the study of a defect (r²SCAN+rVV10, against HSE06's band edges, with one trapped carrier's self-interaction removed) gives an Au dopant on a Zn site in ordered Mg0.5Zn0.5Te in P-4m2, tetragonal a ΔE_f of the defect at midgap under optimal growth conditions for its formation of 0.52 eV.
r²SCAN+rVV10 predicts that CaIrBe in P4/nmm, tetragonal has a calculated density of 6.49 g cm⁻³, a cohesive energy of 5.03 eV atom⁻¹ and a DOS(E_F) of 0.412 per eV per atom.
r²SCAN+D4 predicts that W3MoSe8 in P-6m2 has a mean atomic volume of 20.8 Å3/atom.
r²SCAN+rVV10 predicts that HfTi2O6 in C2/m has a calculated density of 6.00 g cm⁻³, an E_compound − E_competing phases of 67 meV per atom and a cohesive energy of 7.21 eV atom⁻¹.
r2SCAN gives Ba3CrO6(110) surface in Cmc21, orthorhombic (atoms: as cut, against: InP) an ionization potential (semilocal DFT) of 3.92 eV, a semi-local DFT electron affinity (EA) of 2.98 eV, an E_CBM − E_CBM(InP) at the semi-local DFT level of 1.35 eV, a hole barrier height Φ_h from InP (semilocal DFT) of -1.44 eV and a semilocal min(CBO, VBO) vs. InP of -1.44 eV.
r2SCAN predicts that Ba2PN3 in Cmce, orthorhombic has a mean atomic volume of 16.8 Å3/atom.
r2SCAN gives Ta3Zn2N in P4132, cubic a calculated density of 13.61 g cm⁻³, an E_compound − E_competing phases of 14 meV per atom, a cohesive energy of 5.88 eV atom⁻¹ and a DOS(E_F) of 0.16 per eV per atom.
Experimentally, VTc (Pm-3m) has a volume of 13.77 Å³/atom (diffraction). revTPSS gives VTc in Pm-3m a mean atomic volume of 13.4 Å3/atom.
r2SCAN predicts that Mg2RhCu3(11-20) surface in R-3m, rhombohedral has an E_surf of 1.56 J/m2.
r2SCAN predicts that CuAl8Si7O28 in P1 has a ΔE_f of -2.91 eV atom⁻¹.
r2SCAN predicts that LaIrSi3 in I4mm, tetragonal has an elastic shear modulus of 72 GPa and a Young's modulus E of 183 GPa.
r2SCAN gives YCuTe2 in P2/m, monoclinic a mean atomic volume of 28.0 Å3/atom.
r2SCAN gives TiNiSi-type MnCoSi(101) surface a ΔE_Cl* (r2SCAN) of -1.738 eV.
a fit to the RPA's screening (on r²SCAN's bands) gives Y3ScO6 in Ia-3, cubic a range-separation parameter of the model dielectric function of 1.38 Å⁻¹.
r2SCAN predicts that orthorhombic MgSiN2 in Pna21 has a ΔE_f of -1.37 eV atom⁻¹.
r2SCAN predicts that VW(010) surface in Cmmm, orthorhombic has an E_surf of 3.12 J/m2.
As measured, IrO2 (P42/mnm) has a density of 11.7 g/cm³. As measured, IrO2 (tetragonal, P42/mnm) has a cohesive energy of 4.6736 eV per atom (0 K). r2SCAN gives pyrite-type IrO2 a calculated density of 12.78 g cm⁻³, a cohesive energy of 5.14 eV atom⁻¹ and a DOS(E_F) of 0.48 per eV per atom.
r²SCAN+rVV10 gives Rb2TiTe2Se in P-1, triclinic a mean atomic volume of 39.0 Å3/atom.
r2SCAN predicts that Sc2CuGa8(112) surface in P4/mmm, tetragonal has a vacuum work function of 4.24 eV.
RPBE gives CaRhH2(101) surface in P4/mmm, tetragonal (remark: on the CaRhH side of (101), next to Rh) a RPBE dissociative adsorption energy of H2 (adjacent fragments) of -0.82 eV.
the study of adsorption in the RPA (on RPBE's orbitals and structures) predicts that the (111) surface of LaRh3 in Pm-3m (sites: 2) has a ΔE_RPA(top − best non-top site) for CO of 0.31 eV.
r2SCAN predicts that CeRu2B in Pnma has a calculated density of 9.62 g cm⁻³, an E_compound − E_competing phases of 78 meV per atom, a cohesive energy of 6.14 eV atom⁻¹ and a DOS(E_F) of 0.68 per eV per atom.
PBEsol predicts that YCd3 in Cmcm, orthorhombic has a ΔE_f of -0.33 eV atom⁻¹.
r2SCAN gives the (101) surface of HfSi in Cmcm a vacuum work function of 4.22 eV.
r²SCAN+rVV10 predicts that KAu2Bi4(211) surface in P42/mnm, tetragonal (remark: perhaps lowered by a distortion) has an E_surf of 0.49 J/m2.
rev-vdW-DF2 predicts that Bi2TeS2 in R3m, rhombohedral has a mean atomic volume of 28.8 Å3/atom.
r2SCAN predicts that Sr3Nb2O7 in I4/mmm, tetragonal has a mean atomic volume of 14.0 Å3/atom.
r2SCAN predicts that a neutral O vacancy in Ag2MgGeO4 in Pc, monoclinic has a net moment change per monovacancy (ΔM_vac) of 0.00 μ_B.
r2SCAN gives the (114) surface of MgTa3Os4 in I4/mmm an E_surf of 2.71 J/m2.
Experimentally, LaFeO3 (Pnma) has a formation enthalpy of -1374 kJ/mol, or -2.848 eV/atom (298 K). r²SCAN+U gives orthorhombic LaFeO3 in Pnma, orthorhombic a ΔE_f of -2.85 eV atom⁻¹.
HSE06 gives Ag2CdSiTe4 in Pc, monoclinic a ΔE_f of -0.29 eV atom⁻¹.
r2SCAN predicts that Y8ZnSc18N27(10-11) surface in P3m1, trigonal has an E_surf of 1.59 J/m2.